Calculated properties

We ran DFT (PBE) on a sheet of ScBCO (on the lattice of InBCO) and found that its lowest optical phonon at the zone centre (negative if imaginary) is -124.5 cm⁻¹.

We ran DFT (PBEsol) on Mo$_2$CoNiSi$_2$ in R-3m, #166 (remark: doubtful) and found that its magnetic moment is 0.3 μB per atom.

We ran PET-OMat-S (machine-learned potential) on Al$_6$N$_5$P in P3m1, #156 and found that its volume is 12 Å³ per atom.

We ran PBE+D3(BJ) on CdZnS2 in P3m1 (-2.4% uniaxial strain along [1-100]) and found that its energy relative to the unstrained cell is 2.160 meV/atom and its uniaxial stress, positive in tension is -1.190 GPa.

When antifluorite Li$_2$O (+2.4% (110) biaxial strain) is calculated with PBE+D3 (remark: without LO-TO splitting), the highest zone-center phonon is 557 cm⁻¹. When unstrained Li2O (antifluorite, Fm-3m) is measured, the highest zone-centre phonon is 520 cm⁻¹ (powder, Raman spectroscopy).

We ran DFT (PBE) on Cs$_2$ZnS$_2$ in Ibam, #72 (+3% (001) biaxial strain) and found that its calculated smallest direct gap is 2.584 eV.

We ran GW (G0W0@PBE) on ScAl3O6 in Cm (+3.6% biaxial strain in the (100) plane) and found that its calculated smallest direct gap is 6.900 eV.

When IrAg in P-6m2, #187 is calculated with WC, the density of states within about 0.2 eV of the Fermi level is 1.256 states/eV per atom.